Computed values

Calculations on a neutral vacancy on the palladium sublattice (VPd) in PdS₂ (Pbca) (24-atom simulation cell, S-rich chemical potentials) with LDA yield a formation enthalpy of 0.2 eV.
With HSE06@PBE, we obtain for a neutral zinc-on-tellurium antisite (ZnTe) (site 3 of 3) in ordered ZnS₀.₄Te₀.₆ (Cm) (supercell of 30 atoms) a computed largest energy gap near the Fermi level of 1.078 eV and a computed gap between the highest occupied and lowest unoccupied levels of 1.078 eV.
With r2SCAN, we obtain for Hf2GeSiO8 (C2/m) a computed bandgap of 2.1 eV.
With HSE06@PBE, we obtain for a (11-20) slab of ZnSiN₂ (R-3m) (8.5 Å thick film) a computed bandgap of 2.6 eV.
With optB88-vdW, we obtain for a neutral Fe-on-Sb antisite in FeSb3 (Im-3) (32-atom cell, Fe-rich) (remark: doubtful: it includes the strain energy of another functional's geometry) a formation enthalpy of 2.3 eV.
With LDA, we obtain for an ultrathin sheet of Mo₃S₄Se₂ (Cm) (1 monolayer) (remark: doubtful) a hole effective mass (harmonic mean over directions) of 0.619 m_e.
Calculations on AgAl₃ (P2/c) with PBE yield a smallest interatomic separation of 2.831 angstrom.
With rev-vdW-DF2, we obtain for an ultrathin sheet of rucklidgeite (PbBi₂Te₄) (R-3m) (1 monolayer) a cleaving energy of 0.3 J m⁻².
Calculations on a neutral Ca vacancy in CaCo2P2 (I4/mmm) (25-atom cell) with PBE (remark: doubtful) yield a cell spin magnetic moment of 5.329 μ_B.
With PBEsol, we obtain for a neutral C vacancy (site 3 of 6) in TiTaNbC3 (Pm) (24-atom cell) an average DOS within approximately ±0.4 eV of the Fermi level of 0.335 states/eV per atom.
Calculations on TiAl3-type VPt₃ with PBEsol yield an a-axis length of 3.842 angstrom, a cell parameter along the c axis of 7.824 angstrom, a crystal density of 18.29 g cm⁻³, a mean nearest-neighbour distance of 2.717 angstrom and a smallest interatomic separation of 2.717 angstrom. When it is measured, a = 3.839, c = 7.796 Å (diffraction).
Calculations on the (11-20) surface of hexagonal-diamond Ge (P63/mmc) (6.0 Å film, hydrogen-capped) with PW91 yield a computed bandgap of 2.0 eV.